Crystal  Functional  Remark  Highest phonon wavenumber at q = 0 (without LO–TO splitting) [cm^-1]  experimental value
WZ indium phosphide  HSE06+D3  without LO-TO splitting  353  InP (zinc blende (B3), F-43m): highest zone-centre phonon 306.9 cm⁻¹ (confocal micro-Raman)